First-principles data

At the r2SCAN level, Ni2RuAl4 [R3m] shows a DOS within ~0.2 eV of EF of 0.649 states/eV per atom.

At the HSE06+D3(BJ) level, NbSn2Se6 [C2/m] (at 1.5 GPa) shows a DOS within ~0.2 eV of EF of 0.117 states/eV per atom.

At the revTPSS level, Sc2CuGeO5 [P3m1] shows a DOS within ~0.2 eV of EF of 0.361 states/eV per atom, a spin polarisation near the Fermi level of -17.58 % and a maximum site-projected spin moment of 0.371 μB.

At the r2SCAN level, rhombohedral SrCaIrRh3 [R3m, #160] shows a DOS within ~0.2 eV of EF of 0.960 states/eV per atom.

At the HSE06 level, Heusler MnRu2Sb shows a DOS within ~0.2 eV of EF of 0.313 states/eV per atom, a spin polarisation near the Fermi level of 62.83 % and a maximum site-projected spin moment of 4.162 μB. In experiments on it, the ordered moment is 4.4 μB (for Mn, neutron diffraction).

According to HSE12s, A15 V3Sn has a DOS within ~0.2 eV of EF of 0.775 states/eV per atom.

According to SOGGA11, triclinic Cu4ZnPb [P-1, #2] (cell parameters taken from Cu4ZnGe) has a DOS within ~0.2 eV of EF of 0.255 states/eV per atom.

At the LDA level, hexagonal AgCuIn2 [P-6m2, #187] (cell parameters taken from PdCuIn2) shows a DOS within ~0.2 eV of EF of 0.309 states/eV per atom and an average Fermi velocity of 10.06 10⁵ m/s.

At the PBEsol level, tetragonal Ti2NbMn3 [P4/mmm, #123] (-1.5% uniaxial strain parallel to [001]) shows a DOS within ~0.2 eV of EF of 0.873 states/eV per atom, an elastic strain energy of 3.074 meV per atom and a tension-positive uniaxial stress of -4.997 GPa.

According to MS2, Cr2Rh2CoNi [Pm] has a DOS within ~0.2 eV of EF of 1.018 states/eV per atom.

According to PBEsol, FeCo4Cu3 [Pmmm] (+1% biaxial strain in the (100) plane) has a DOS within ~0.2 eV of EF of 0.990 states/eV per atom, a spin polarisation near the Fermi level of -64.44 %, a maximum site-projected spin moment of 2.590 μB, an elastic strain energy of 1.380 meV per atom and an average in-plane stress (tensile positive) of 1.837 GPa.

At the TPSS level, tetragonal Co2TaSi2 [I4/mmm, #139] (under biaxial strain of +2.4% in the (100) plane) shows a DOS within ~0.2 eV of EF of 0.472 states/eV per atom.

At the PBEsol level, URuGa [P-62m] (+1.5% uniaxial strain along [0001]) shows a DOS within ~0.2 eV of EF of 1.774 states/eV per atom, a spin polarisation near the Fermi level of 51.43 %, a maximum site-projected spin moment of 1.310 μB, an elastic strain energy of 1.078 meV per atom and a tension-positive uniaxial stress of 1.663 GPa.

At the HSE12s+SOC level, trigonal CoAu3In4 [P-3m1, #164] (remark: doubtful: the run may have ended in a false, metastable or unconverged electronic or spin state) shows a DOS within ~0.2 eV of EF of 0.381 states/eV per atom.

At the HSE03+SOC level, tetragonal Nb3S2 [I4/mmm, #139] shows a DOS within ~0.2 eV of EF of 0.404 states/eV per atom.

According to HSE06, orthorhombic RuPt4NiSi4 [Amm2, #38] has a DOS within ~0.2 eV of EF of 0.337 states/eV per atom.

At the LDA level, Hf5Se3S [Cm] (on the lattice of Ti5Se3S) shows a DOS within ~0.2 eV of EF of 0.471 states/eV per atom.

According to PBEsol+SOC, hexagonal VCu3 [P6_3/mmc, #194] (remark: not the ground state) has a DOS within ~0.2 eV of EF of 0.898 states/eV per atom, a maximum site-projected spin moment of 1.393 μB and a maximum absolute site-resolved orbital moment m_orb of 0.006 μB.

According to PBEsol, monoclinic MgGa [C2/m, #12] has a DOS within ~0.2 eV of EF of 0.374 states/eV per atom and an average Fermi velocity of 10.81 10⁵ m/s.

According to r2SCAN+rVV10, orthorhombic Ti2NbPt [Ama2, #40] has a DOS within ~0.2 eV of EF of 0.724 states/eV per atom.

According to r2SCAN, hexagonal LaYNi4Ga2 [P-6m2, #187] (under biaxial strain of +3.6% in the (0001) plane) has a DOS within ~0.2 eV of EF of 0.579 states/eV per atom, an elastic strain energy of 26.36 meV per atom and an average in-plane stress (tensile positive) of 6.826 GPa.

At the r2SCAN level, tetragonal Nb3Al [P4/mmm, #123] (+4.5% shear, axes [110] and [001]) shows a DOS within ~0.2 eV of EF of 0.615 states/eV per atom, an elastic strain energy of 5.539 meV per atom and a shear stress σs of 2.426 GPa.

According to r2SCAN, monoclinic MoRu6 [C2/m, #12] (under biaxial strain of -0.8% in the (001) plane) has a DOS within ~0.2 eV of EF of 1.020 states/eV per atom, an elastic strain energy of 3.079 meV per atom and an average in-plane stress (tensile positive) of -4.412 GPa.

According to WC, cubic Fe [Fm-3m, #225] (+1.5% uniaxial strain parallel to [111]) has a DOS within ~0.2 eV of EF of 1.628 states/eV per atom, an average Fermi velocity of 3.745 10⁵ m/s and a spin polarisation near the Fermi level of -9.24 %.